Calculated properties

Crystal; Symmetry; System; Functional; Result; expt.
Co3Si5; No. 63; -; r²SCAN; "maximum local magnetic moment 0.31 μ_B; saturation magnetization 0.00 T; absolute spin polarisation at the Fermi level 0.00 %; lowest energy among non-FM spin configurations, referenced to FM -4.1 meV per magnetic atom"; -
TiSn3O5; P21/m; -; r2SCAN+rVV10; enthalpy of formation -2.05 eV per atom; -
Mn3Pd; P63/mmc; -; r²SCAN; atomic volume 14.7 Å³ per atom; -
NaBrO3; R3c; -; r²SCAN; "theoretical density 3.41 g/cm3; energy relative to competing phases 145 meV atom⁻¹; cohesion energy 2.78 eV per atom"; NaBrO3 (P213): density 3.34 g/cm³ (290.7 K)
SmBiMoO5; No. 123; -; r2SCAN+rVV10; atomic volume 16.4 Å³ per atom; -
Co2HfGe; No. 62; -; r²SCAN; enthalpy of formation -0.33 eV per atom; -
Mn2IrO6; No. 113; -; r2SCAN+U; atomic volume 9.7 Å³ per atom; -
Li5Fe4SiO4(PO4)3; P1; -; r2SCAN+U; "maximum local magnetic moment 3.34 μ_B; saturation magnetization 0.00 T; lowest energy among non-FM spin configurations, referenced to FM -3 meV per magnetic atom"; -
RbNdTa2O6; P4/mmm; -; r²SCAN; atomic volume 16.6 Å³ per atom; -
CuTi3O6; Pmma; no spin; r2SCAN+U; atomic volume 11.6 Å³ per atom; -
Ti3CdC2; P-3m1; -; r²SCAN; enthalpy of formation -0.79 eV per atom; -
Na4CdO3; Imm2; -; r2SCAN+rVV10; computed energy band gap 1.64 eV; -
NiZrSnO6; No. 150; -; PET-MAD, harmonic, on a structure that the potential relaxed and DFT didn't; "lowest Γ-point optical phonon frequency from a machine-learned potential (negative if imaginary) 111 cm⁻¹; highest Γ-point phonon frequency without LO-TO splitting (machine-learning potential) 746 cm⁻¹; MLIP-predicted frequency of the softest cell-doubling mode (negative for an unstable mode) 76 cm⁻¹; most negative phonon frequency (MLIP, 0 if no imaginary modes) 0 cm⁻¹; upper limit of the phonon spectrum predicted by an ML potential 756 cm⁻¹; average phonon frequency from a machine-learning interatomic potential 392 cm⁻¹"; -
BaV2O2F8; No. 177; no spin; HSE06; "computed minimum direct energy gap 5.59 eV; theoretical density 2.43 g/cm3"; -
FeGaMoO6; P-6m2; -; r2SCAN+U; atomic volume 13.3 Å³ per atom; -
MnFeGa2Rh4O12; P-6m2; -; HSE06; net spin moment 0.00 μB per atom; -
Y8MnFe3Sc3AlO24; Cc; -; r²SCAN; net spin moment 0.00 μB per atom; -
CoF3; No. 15; -; r2SCAN+U; atomic volume 12.0 Å³ per atom; CoF3 (R-3c): volume 12.09 Å³/atom (diffraction)
ScAsTe; No. 62; -; r2SCAN+rVV10; "theoretical density 6.17 g/cm3; energy relative to competing phases 22 meV atom⁻¹; cohesion energy 4.40 eV per atom"; -
KZnGaP2; I-4m2; -; HSE06; computed energy band gap 0.84 eV; -
Ta9N8; No. 187; -; r²SCAN; "theoretical density 14.92 g/cm3; energy relative to competing phases 182 meV atom⁻¹; cohesion energy 7.59 eV per atom; N(EF) 0.38 per eV per atom"; -
WFe3P2; Pmn21; (021) surface; r²SCAN; γ_surf 2.24 J/m²; -
Li2MoTe3; No. 7; -; r²SCAN; energy relative to competing phases 44 meV atom⁻¹; -
Li8AsCl5; No. 12; -; r2SCAN+rVV10; enthalpy of formation -1.67 eV per atom; -